Simulation summary

DFT-PBE run on WZ InP, under uniaxial strain of +3% in the [0001] direction finished: volume per atom = 26.9 Å³/atom; vs lab value: unstrained InP (F-43m): volume = 25.27 Å³/atom (diffraction)
DFT-PBE run on B1 TlCl finished: volume per atom = 34.8 Å³/atom; vs lab value: TlCl (Pm-3m): volume = 29.68 Å³/atom (diffraction)
DFT-PBE run on Y2ScInN4 (Cm), -2.25% uniaxial strain along [100] finished: volume per atom = 13.4 Å³/atom
r2SCAN+D3(BJ) run on BiSb3SeTe5 (Cm, no. 8), (001) biaxial strain, ε = -1% finished: volume per atom = 32.0 Å³/atom
DFT-PBEsol run on zinc blende SnC finished: volume per atom = 15.9 Å³/atom
PET-OMat-S (machine-learned potential) run on K2TlSbBr6 (Fm-3m, no. 225) finished: volume per atom = 42.0 Å³/atom
BLYP run on Ru3Co (Pmm2, no. 25) finished: volume per atom = 13.7 Å³/atom
MACE-MPA-0 (machine-learned potential) run on HfMoNbN3 (Imm2, no. 44), external pressure of 16 GPa finished: volume per atom = 10.6 Å³/atom
DFT-PBE run on Hg3Bi2 (P-3m1, no. 164) finished: volume per atom = 34.3 Å³/atom
WC run on t-ZrO2 finished: volume per atom = 11.0 Å³/atom; vs lab value: volume = 11.13 Å³/atom (diffraction)
rev-vdW-DF2 run on GeSi3C4 (Pmm2, no. 25), (001) biaxial strain, ε = -2% finished: volume per atom = 10.9 Å³/atom
DFT-PBE run on BaSrPt10 (P6/mmm), -1% biaxial strain in the (0001) plane finished: volume per atom = 19.2 Å³/atom
MACE-MPA-0 (machine-learned potential) run on Ni2Ga (P6_3/mmc, no. 194) finished: volume per atom = 11.9 Å³/atom
DFT-PBE run on Pt4GeSi3 (Pm), +1% uniaxial strain along [010] finished: volume per atom = 15.8 Å³/atom
DFT-PBEsol run on Mn3Co4Ni (Amm2, no. 38) finished: volume per atom = 10.0 Å³/atom
DFT (r2SCAN) run on cubic CaF2, under uniaxial strain of +1.5% in the [110] direction finished: volume per atom = 13.6 Å³/atom; vs lab value: unstrained CaF2 (Fm-3m): volume = 13.50 Å³/atom (100 K, diffraction)
DFT-PBEsol run on Ca2ZnF6 (Immm, no. 71) finished: volume per atom = 12.3 Å³/atom
DFT-PBE run on Tb2MnGe2 (C2/m) finished: volume per atom = 21.0 Å³/atom
DFT (r2SCAN) run on SnV3Ge4 (P-43m, no. 215) finished: volume per atom = 24.2 Å³/atom
SevenNet-0 (machine-learned potential) run on zinc blende SnGe finished: volume per atom = 30.0 Å³/atom
DFT-PBEsol run on PbCaZrSnO6 (F-43m, no. 216) finished: volume per atom = 13.6 Å³/atom
SevenNet-l3i5 (machine-learned potential) run on full-Heusler Co2MnSb finished: volume per atom = 13.7 Å³/atom
rev-vdW-DF2 run on B2NAs (P-6m2, no. 187) finished: volume per atom = 13.5 Å³/atom
DFT-PBEsol run on B3P2As (I-4m2, no. 119), under uniaxial strain of +1% in the [100] direction finished: volume per atom = 12.3 Å³/atom
DFT (r2SCAN) run on Eu2HgAl (Fm-3m, no. 225) finished: volume per atom = 28.1 Å³/atom
DFT-PBE run on AgPd (P3m1), -2.4% biaxial strain in the (11-20) plane finished: volume per atom = 16.2 Å³/atom
DFT-PBE run on SrCoSn (Pnma, no. 62) finished: volume per atom = 23.1 Å³/atom
DFT-PBEsol run on Li7TaO6 (R3), +0.75% uniaxial strain along [1-100] finished: volume per atom = 9.2 Å³/atom
bond-order (force field) run on Cd2ZnTe3 (Imm2, no. 44), (010) biaxial strain, ε = -1% finished: volume per atom = 31.3 Å³/atom
DFT-PBE run on wurtzite AgBr (P6_3mc, no. 186) finished: volume per atom = 32.3 Å³/atom; vs lab value: AgBr (Fm-3m): volume = 24.07 Å³/atom (diffraction)
DFT (LDA) run on Cr2Tl (I4/mmm) finished: volume per atom = 14.3 Å³/atom
PBE+D3(BJ) run on In4SbBi3 (Pmma, no. 51), Pmma atomic arrangement with 25% mixed pairs finished: volume per atom = 29.3 Å³/atom